Calculated properties

[HSE06] cubic KBaHgSb (F-43m, #216), (110) face, 5.8 Å thick film: surface formation energy = 0.29 J m⁻²
[r2SCAN+D3(BJ)] Sc2NO (C2/c), (001) surface, 11.1 Å film: WF = 1.63 eV
[HSEsol] tetragonal ScAgAs₂ (P4/nmm, #129), (100) face, 9.6 Å thick film (remark: doubtful: it includes the strain energy of another functional's geometry): surface formation energy = 1.22 J m⁻²
[r2SCAN+rVV10] tetragonal YSeF (P4/nmm, #129), neutral V(Se), 24-site supercell, all Δμ = 0 relative to the elemental phases: defect formation energy = 4.50 eV
[r2SCAN] hexagonal HfV₂B₆ (P6/mmm, #191), (10-10) face, 18.2 Å thick film: WF = 5.36 eV
[mBEEF] rhombohedral MgScS₂ (R-3m, #166), (11-20) face, 3.6 Å thick film: density of states within about 0.2 eV of the Fermi energy = 0.859 states/eV per atom
[HSE06] monazite-type CaSO₄ (P2₁/c, #14), Se(S), 1/4 substitution: calculated largest spacing between adjacent energy levels near the Fermi level = 6.652 eV, calculated energy separation between the highest filled and lowest empty states = 6.652 eV
[HISS] orthorhombic LiO (Pnma, #62), (001) face, 9.2 Å thick film: calculated bandgap energy = 4.76 eV [lab value: bulk LiO (P63/mmc): optical gap 3.0 eV (powder, 295 K, UV/Vis diffuse reflectance)]
[PBEsol] orthorhombic PtAg₂Cu₃ (Pmmm, #47), (110) face, 4.4 Å thick film: surface formation energy = 1.33 J m⁻²
[r2SCAN+D3(BJ)] trigonal SbTeBr (P3m1, #156): mean atomic volume = 33.2 Å³ per atom
[LDA] VMo2 (Cmcm), (010) surface, 6.5 Å film (remark: doubtful: it includes the strain energy of another functional's geometry): surface formation energy = 3.42 J m⁻²
[BEEF-vdW] HfW2TiSi4 (Pm), Ga substituting for Si (site 1 of 4), 1 in 16 (remark: doubtful: it includes the strain energy of another functional's geometry): energy of substitution = 0.84 eV
[PBEsol] monoclinic ordered Mg₁.₅Zn₀.₅AgF₅ (Cm, #8): ⟨ε∞⟩ = 2.500, n_avg (long-wavelength limit, mean over directions) = 1.581
[LDA] tetragonal PbTiO₃ (P4mm, #99), Ge(O) (1-fold site), 1/18 substitution: total spin magnetic moment of the cell = 1.998 Bohr magnetons, maximum local spin moment = 1.072 Bohr magnetons
[PBEsol+D3] rhombohedral CdAlAsSe (R3m, #160): calculated smallest valence-to-conduction band gap at the same k-point = 1.135 eV
[HSE06] rhombohedral Na₂LiIrCl₆ (R3, #146), neutral V(Cl) (site 1 of 2), 40-site supercell, all Δμ = 0 relative to the elemental phases (remark: doubtful: it includes the strain energy of another functional's geometry): defect formation energy = 2.69 eV
[rMS-RPBEl] hexagonal Zr₂Si (P-62m, #189), (10-10) face, 19.0 Å thick film: density of states within about 0.2 eV of the Fermi energy = 0.814 states/eV per atom
[LDA] Sc6O3N2 (C2/m) (remark: doubtful: it includes the strain energy of another functional's geometry): ΔEf = -2.79 eV/atom
[PET-OMat-S (machine-learned potential)] NiB4 (R-3m), (11-20) surface, 7.2 Å film: surface formation energy = 2.01 J m⁻²
[HSE06] Cd4Zn6TeS3Se6 (Pm): calculated bandgap energy = 1.87 eV
[HSE06] tetragonal Sr₄BiTe₂Br (I4/mmm, #139): calculated largest spacing between adjacent energy levels near the Fermi level = 1.652 eV, calculated energy separation between the highest filled and lowest empty states = 1.652 eV
[r2SCAN] tetragonal ErAu₄ (I4/m, #87): density of states within about 0.2 eV of the Fermi energy = 1.018 states/eV per atom, spin polarization near the Fermi level = -72.47 %, maximum local spin moment = 2.828 Bohr magnetons
[MACE-MPA-0 (machine-learned potential)] orthorhombic Ti₄AgAu₅ (Cmmm, #65): Debye temperature from elastic wave velocities = 221.5 K
[vdW-DF3-opt2] Ta8Cr (I4/mmm), (110) surface, 20.6 Å film: calculated bandgap energy = 0.00 eV